First-principles data

Compound & Symmetry & Functional & Result & expt. \\
\hline
Ca3BN3 & P63/m & HSE & calculated least direct gap 2.30 eV & - \\
monoclinic CuScS2 & P2/m, monoclinic & HSE & calculated least direct gap 2.17 eV & CuScS2 (P3m1): smallest direct gap 2.3 eV (optical absorption) \\
tetragonal GdOBr & P4/nmm, tetragonal & r2SCAN+rVV10 & calculated least direct gap 4.21 eV & - \\
rhombohedral Cd3Sb4O12F2 & R-3m, rhombohedral & r²SCAN & calculated least direct gap 2.01 eV & - \\
orthorhombic BaTiO3 & Cmcm, orthorhombic & HSE & calculated least direct gap 3.26 eV & BaTiO3 (P4mm): smallest direct gap 3.05 eV (298 K, optical absorption) \\
Ba2BeBi2 & Ibam & HSE & calculated least direct gap 0.91 eV & - \\
Hg2GeO4 & Fddd & HSE & calculated least direct gap 2.46 eV & - \\
cryolite-type Na3GaF6 & - & r²SCAN & calculated least direct gap 7.22 eV & - \\
defect chalcopyrite CdAl2S4 & I-4 & r2SCAN+rVV10 & calculated least direct gap 3.48 eV & band gap 4.2 eV (tetragonal, approximate) \\
hexagonal InAlO3 & P6_3/mmc, hexagonal & GGA-PBE & calculated least direct gap 2.47 eV & - \\
cubic SrTiO3 & Pm-3m, cubic & rev-vdW-DF2 & calculated least direct gap 2.20 eV & smallest direct gap 3.75 eV (cubic perovskite, Γ-Γ) \\
CsNa3TiO4 & Cmcm & HSE & calculated least direct gap 4.82 eV & - \\
BaAsSe3 & P21/c & HSE & calculated least direct gap 2.56 eV & - \\
monoclinic Li2HfO3 & C2/c, monoclinic & HSE & calculated least direct gap 6.13 eV; density 6.65 g/cm³; energy above competing phases 5 meV/atom & Li2HfO3 (Cc): density 6.54 g/cm³ (directly measured, not X-ray density) \\
Tl2SnO3 & Cmcm & HSE & calculated least direct gap 1.89 eV; calculated band gap with spin-orbit coupling 1.72 eV & - \\
orthorhombic K3TaS4 & Pnma, orthorhombic & HSE & calculated least direct gap 3.73 eV & - \\